First-principles data

We ran MACE-MPA-0 (machine-learned potential) on alpha2-trititanium aluminide and found that its atomic volume is 16.6 Å3/atom. In experiments on Ti3Al (P63/mmc), the volume is 16.72 Å³/atom (300 K, diffraction).
When CoNi2Cu (C2/m, no. 12) (under biaxial strain of +2% in the (001) plane) is calculated with EAM (force field), the atomic volume is 11.4 Å3/atom.
When ordered Ta0.25Nb0.75N (C2/m, no. 12) is calculated with DFT-PBE, the atomic volume is 10.8 Å3/atom.
We ran MACE-MPA-0 (machine-learned potential) on PbLi2Sn (Fm-3m, no. 225) and found that its atomic volume is 21.8 Å3/atom.
We ran DFT (LDA) on MgCdZnO3 (P3m1, no. 156) (under biaxial strain of +2% in the (11-20) plane) and found that its atomic volume is 10.7 Å3/atom.
We ran SevenNet-0 (machine-learned potential) on ordered ScIn0.5Ga0.5O3 (Cm, no. 8) and found that its atomic volume is 13.1 Å3/atom.
We ran DFT-PBEsol on CdGePAs (R3m, no. 160) and found that its atomic volume is 24.1 Å3/atom.
When strontium aluminum niobate (Sr2AlNbO6) (P4/mmm, no. 123) (uniaxial strain ∥ [100]: +0.75%) is calculated with PET-OMAD-S (machine-learned potential), the atomic volume is 12.0 Å3/atom.